Computed values

## scheelite-type YVO4 (I41/a), -2% biaxial strain in the (100) plane
DD-RSH-CAM results
computed E_gap: 5.69 eV
measured: unstrained YVO4 (zircon, I41/amd): band gap = 3.8 eV (single crystal, optical absorption and reflectance)